Simulation summary

When the (11-20) surface of CsClF<sub>6</sub> (space group R-3) (11.8 Å thick film) is calculated with HSEsol, the theoretical direct band gap is 4.391 eV.

When germanium-site rhenium (ReGe) in rhombohedral GeTe (on 1 of 27 sublattice sites) is calculated with HSE06 hybrid DFT, the theoretical largest spacing between adjacent energy levels near the Fermi level is 0.513 eV, the theoretical energy of the lowest unoccupied state relative to the highest occupied state is 0.513 eV, the net spin magnetisation per cell is 1 μ_B and the maximum atom-resolved spin moment is 0.738 μ_B. Experiment gives undoped GeTe (distorted rock salt, R3m) a band gap of 0.6 eV.

We ran r²SCAN+SOC on a neutral zirconium-on-hafnium antisite defect (ZrHf) in HfZr<sub>2</sub>TaN<sub>4</sub> (space group P-6m2) (supercell size: 32 atoms, reference: pure elements) (remark: doubtful: it includes the strain energy of another functional's geometry) and found that its E<sub>form</sub> is -0.03 eV.

When a neutral Te vacancy (3-fold site) in BiTeO4 (space group Cc) (24-atom cell) is calculated with HSE06 hybrid DFT, the theoretical largest spacing between adjacent energy levels near the Fermi level is 1.294 eV and the theoretical energy of the lowest unoccupied state relative to the highest occupied state is 1.271 eV.

We ran DFT (PBEsol) on Ir<sub>2</sub>Zn<sub>2</sub>Ga (space group P4/mbm) and found that its DOS within ~0.4 eV of E<sub>F</sub> is 0.291 states/eV per atom.

When a neutral scandium self-interstitial (Sc<sub>i</sub>) in ScMnAsO (space group P4/nmm) (supercell size: 32 atoms, reference: pure elements) is calculated with r2SCAN meta-GGA, the E<sub>form</sub> is 1.06 eV.

When phosphorus-site arsenic (AsP) (site 1 of 2) in NaP<sub>2</sub>SbS<sub>6</sub> (space group P2<sub>1</sub>) (on 1 of 8 sublattice sites) is calculated with HSE06 hybrid DFT, the unit-cell edge length a is 6.581 Å, the lattice constant b is 7.896 Å, the c-axis lattice parameter is 9.486 Å, the avg. dopant–NN distance (4 neighbors) is 2.219 Å and the volumetric strain based on volume per atom is 1.200 %.

When AlIn<sub>2</sub>As<sub>3</sub> (space group Cmc2<sub>1</sub>) is calculated with PET-OMat-S (machine-learned potential), the K<sub>0</sub> is 54 GPa.

When CuGe2P3 (space group Imm2) is calculated with DFT (PBEsol), the DOS within ~0.4 eV of E<sub>F</sub> is 0.116 states/eV per atom.

When ordered KTe<sub>0.5</sub>Se<sub>1.5</sub> (space group P2<sub>1</sub>/c) is calculated with r2SCAN meta-GGA, the unit-cell edge length a is 10.26 Å, the lattice constant b is 6.644 Å, the c-axis lattice parameter is 13.24 Å and the angle between the a and c axes of the conventional cell is 105.1 °.

When LaCrS<sub>3</sub> (space group Pnma) is calculated with GAM, the net magnetic moment μ is 0.60 μB per atom.

We ran r2SCAN meta-GGA on Ta2Nb2Ru (space group C2/m) and found that its average distance between Ta and its 8 nearest neighbours is 2.823 Å.

We ran SCAN+rVV10 on ScNi2Pt2Au (space group Imm2) and found that its theoretical band gap is 0.00 eV.

When a (0001) film of Mg2CuAl (about 13 Å thick (on the ordered crystal's own axes), with Cd for the outermost Mg) is calculated with HLE17, the work function is 4.07 eV.

When a neutral vacancy on the silicon sublattice (VSi) (3-fold site) in Sc<sub>3</sub>Si<sub>5</sub> (space group P1) (cell size N<sub>atoms</sub> = 32) is calculated with DFT (PBEsol), the DOS within ~0.4 eV of E<sub>F</sub> is 0.398 states/eV per atom.

When the (11-20) surface of Cu6InSn (space group P-6m2) (5.4 Å film) is calculated with HSE06 hybrid DFT, the theoretical band gap is 0.00 eV.

When the (10-10) surface of Ca2H3Br (space group P-3m1) (10.0 Å film) is calculated with SCAN, the ionization potential (IP) is 3.54 eV.

We ran r²SCAN+rVV10 on a nanosheet of GaAl<sub>3</sub>N<sub>3</sub>Sb (space group P3m1) (1L) (remark: doubtful) and found that its cleaving energy is 0.56 J m⁻².

When nitrogen-site carbon (CN) (next to 4 Ti and 2 W) in Ti<sub>2</sub>W<sub>2</sub>N<sub>3</sub> (space group I4/mmm) (on 1 of 15 sublattice sites) is calculated with HSE06 hybrid DFT, the energy of substitution is 1.06 eV.

When Ru<sub>10</sub>CuRh<sub>5</sub>Pt<sub>4</sub> (space group Pm) (near configuration) is calculated with HISS (remark: doubtful: it includes the strain energy of another functional's geometry), the energy of the pair relative to the two isolated defects is 0.182 eV.

When Hf substituting for V (site 2 of 4) in ZrNb3V8 (space group P3m1) (1 in 24) is calculated with SevenNet-0 (machine-learned potential), the energy of substitution is 0.57 eV.

When BaLaZrTiN<sub>5</sub> (space group I4/mmm) is calculated with r²SCAN+rVV10 (remark: doubtful: it includes the strain energy of another functional's geometry), the mixing enthalpy with respect to P4/mmm BaLaTi<sub>2</sub>N<sub>5</sub> and P4/mmm BaLaZr<sub>2</sub>N<sub>5</sub> is 2.521 meV atom⁻¹.

When PdPt<sub>2</sub>AgO<sub>6</sub> (space group Cmmm) is calculated with MACE-MPA-0 (machine-learned potential), the K<sub>0</sub> is 150 GPa.

When Sb substituting for V in A15 V3Ir (space group Pm-3n) (1 in 24) is calculated with HSE06 hybrid DFT, the DOS within ~0.4 eV of E<sub>F</sub> is 0.452 states/eV per atom.